Simulation summary

ordered SnS0.5Se0.5 [Pmn2_1], -1.5% biaxial strain in the (010) plane; rev-vdW-DF2; calculated band gap: 0.37 eV
LiCsH4SO5 [Cm]; PBE0@PBE; calculated smallest direct gap: 6.986 eV
InPS4 [I-4]; LDA; calculated band gap: 2.13 eV; vs experiment: band gap 3.44 eV
B2 ScAg [Pm-3m]; PBEsol; bulk modulus: 95 GPa